Calculated properties

Formula & Space group & System & expt. & Functional & Result \\
\hline
SnBrI & P3m1 & lattice fixed to that of PbBrI & - & DFT-LDA & c$_{33}$ 18.80 GPa; c$_{44}$ 8.16 GPa \\
Ag$_3$IBr$_2$ & P$\bar{3}$m1 & - & - & DFT (r2SCAN) & c$_{33}$ 52.54 GPa; c$_{44}$ 12.51 GPa \\
ScNbB4 & P6/mmm & - & - & WC & c$_{33}$ 440.9 GPa; c$_{44}$ 246.4 GPa; Poisson's ratio (Hill) 0.129; longitudinal acoustic velocity (polycrystalline average) 10.38 km/s; S-wave velocity of the polycrystalline material 6.772 km/s; Debye temperature (elastic) 1047 K \\
SnHfO$_4$ & P$\bar{4}$2$_1$m & - & - & DFT (PBEsol) & c$_{33}$ 407.4 GPa; c$_{44}$ 96.28 GPa; Poisson's ratio (Hill) 0.302 \\
InBAsSb & R3m & - & - & DFT-LDA & c$_{33}$ 179.2 GPa; c$_{44}$ 37.00 GPa; Poisson's ratio (Hill) 0.250; empirical Vickers hardness estimate 6.656 GPa; longitudinal acoustic velocity (polycrystalline average) 4.697 km/s; S-wave velocity of the polycrystalline material 2.713 km/s \\
Na2ClBr & R-3m & on the lattice of Ag2ClBr & - & DFT-LDA & c$_{33}$ 57.18 GPa; c$_{44}$ 30.07 GPa; Poisson's ratio (Hill) 0.300; longitudinal acoustic velocity (polycrystalline average) 4.584 km/s; S-wave velocity of the polycrystalline material 2.450 km/s; Debye temperature (elastic) 297.9 K \\
Y$_2$InN$_3$ & P$\bar{3}$m1 & - & - & DFT (PBE) & c$_{33}$ 295.8 GPa; c$_{44}$ 71.82 GPa; Poisson's ratio (Hill) 0.268; longitudinal acoustic velocity (polycrystalline average) 6.454 km/s; S-wave velocity of the polycrystalline material 3.635 km/s; Debye temperature (elastic) 497.9 K \\
SnSi$_5$ & P3m1 & lattice fixed to that of GeSi$_5$ & - & DFT (PBEsol) & c$_{33}$ 199.1 GPa; c$_{44}$ 42.61 GPa; Poisson's ratio (Hill) 0.331; longitudinal acoustic velocity (polycrystalline average) 6.867 km/s; S-wave velocity of the polycrystalline material 3.452 km/s; Debye temperature (elastic) 421.4 K \\
hexagonal diamond Si & - & - & Si (Fd-3m): microindentation hardness = 11.27 GPa, transverse speed of sound = 5.35 km/s (298 K, isotropic average from elastic moduli); Si (cubic, Fd-3m): longitudinal speed of sound = 8.98 km/s (0 K); Si (phase not stated): Poisson's ratio = 0.22 (single crystal, listed for {111} silicon) & DFT (PBE) & c$_{33}$ 206.1 GPa; c$_{44}$ 48.97 GPa; Poisson's ratio (Hill) 0.218; empirical Vickers hardness estimate 9.329 GPa; longitudinal acoustic velocity (polycrystalline average) 8.663 km/s; S-wave velocity of the polycrystalline material 5.202 km/s \\
trigonal Se & P3221 & - & C33 = 74.1 GPa (hexagonal, single crystal, 300 K), C44 = 18.3 GPa (at room temperature, on a single crystal), Poisson's ratio = 0.27 (from measured elastic constants, ultrasonic), Debye temperature = 152 K (calorimetric, limit T to 0 K) & DFT (PBEsol) & c$_{33}$ 104.9 GPa; c$_{44}$ 39.63 GPa; Poisson's ratio (Hill) 0.225; Debye temperature (elastic) 219.7 K \\
NbSiBi & P4/nmm & - & - & DFT (r2SCAN) & c$_{33}$ 174.1 GPa; c$_{44}$ 97.50 GPa; Poisson's ratio (Hill) 0.212; longitudinal acoustic velocity (polycrystalline average) 4.992 km/s; S-wave velocity of the polycrystalline material 3.019 km/s; Debye temperature (elastic) 368.7 K \\
InAl$_2$As$_3$ & P3m1 & - & - & DFT (PBEsol) & c$_{33}$ 128.0 GPa; c$_{44}$ 30.09 GPa \\